First-principles data

A 2D slab of ordered BiBr$_{1.5}$I$_{1.5}$ (in-plane uniaxial ε = +4.8%, ⊥ shortest lattice translation, other dimensions kept constant) was studied in DFT-PBE, where its theoretical smallest direct gap equals 2.709 eV.

Within DFT-PBEsol, Ag$_{3}$Co$_{3}$Fe$_{2}$ (P4mm) (at the lattice parameters of Fe$_{2}$Co$_{3}$Cu$_{3}$) is found to have a density of states within about 0.2 eV of the Fermi level of 0.691 states/eV per atom, a spin polarisation near the Fermi level of -48.85 % and a largest spin moment on one atom of 2.637 μB.

Within MACE-MPA-0 (machine-learned potential), InScSe$_{3}$ (Cm) is found to have a shear modulus (Hill average) of 14.57 GPa, a Young's modulus (Hill average) of 37.21 GPa, a Poisson's ratio (Hill average) of 0.277, a longitudinal speed of sound in a polycrystal of 3.042 km/s, a transverse speed of sound in a polycrystal of 1.691 km/s and an elastic Debye temperature of 189.6 K.

Pb2SbF (P4/mmm) (on the lattice of Ba2SbF) was studied in DFT-PBEsol, where its density of states within about 0.2 eV of the Fermi level equals 0.307 states/eV per atom, its mean Fermi velocity equals 4.304 10⁵ m/s, its shear modulus (Hill average) equals 10.72 GPa, its Young's modulus (Hill average) equals 25.84 GPa, its elastic constant C11 equals 28.34 GPa and its elastic constant C12 equals 19.64 GPa.

Within r2SCAN+rVV10, pyrochlore Lu2Hf2O7 (Fd-3m) is found to have a theoretical band gap of 3.11 eV.

Within DFT-PBE, CuGaO$_{2}$ (R3m) (at p = 3 GPa) is found to have a density of states within about 0.2 eV of the Fermi level of 0.377 states/eV per atom and a mean Fermi velocity of 1.714 10⁵ m/s.

C$_{5}$Ti$_{8}$ (R-3m) was studied in AM05, where its theoretical band gap equals 0.00 eV.

Within rev-vdW-DF2, ordered Sn$_{0.5}$Ge$_{0.5}$Se (Pmc2$_{1}$) (under biaxial strain of +0.5% in the (001) plane) is found to have a theoretical band gap of 0.65 eV.

N$_{5}$Ta$_{3}$ (Cmcm) (under biaxial strain of +1.6% in the (001) plane) was studied in DFT-PBE, where its lattice constant a equals 3.969 Å, its lattice constant b equals 10.48 Å, its lattice constant c equals 10.23 Å, its density equals 9.573 g/cm³, its mean distance to the nearest neighbour equals 2.029 Å and its shortest distance from N to its first shell of neighbours equals 1.977 Å. In experiments on N5Ta3 (Cmcm), a = 3.893, b = 10.264, c = 10.264 Å (diffraction, on the paper's own axes). In experiments on unstrained N5Ta3 (Cmcm), the density is 9.85 g/cm³.

ordered W$_{0.5}$Mo$_{0.5}$N (P3m1) (under biaxial strain of +1.5% in the (11-20) plane) was studied in DFT-PBEsol, where its theoretical band gap equals 0.00 eV.

Within DFT (r2SCAN), O$_{3}$PbZr (Cmcm) (ε = +2.4% along [100], all other strain components zero) is found to have a theoretical band gap of 2.65 eV.

C$_{5}$Ge$_{3}$Si$_{4}$Sn$_{4}$ (P3m1) (+2.4% (0001) biaxial strain, out-of-plane dimension fixed) was studied in r2SCAN+rVV10, where its theoretical band gap equals 0.00 eV.

Within GW (G0W0 from PBEsol), AlBN$_{2}$ (P-6m2) (at p = 2 GPa) is found to have a theoretical smallest direct gap of 3.641 eV.

Ge$_{3}$PbSi$_{2}$ (I-4m2) (at the lattice parameters of SnSi$_{2}$Ge$_{3}$) was studied in DFT-PBE (remark: doubtful), where its density of states within about 0.2 eV of the Fermi level equals 0.050 states/eV per atom.

Mn3CuAu2Sn2 (Amm2) (+2% uniaxial strain along [100]) was studied in DFT-PBE, where its theoretical band gap equals 0.00 eV.

ordered Al$_{0.75}$Ga$_{0.25}$Bi (P-43m) (under biaxial strain of -0.5% in the (001) plane) was studied in DFT-PBEsol, where its energy relative to the unstrained cell equals 0.270 meV/atom and its mean in-plane stress, positive in tension equals -0.260 GPa.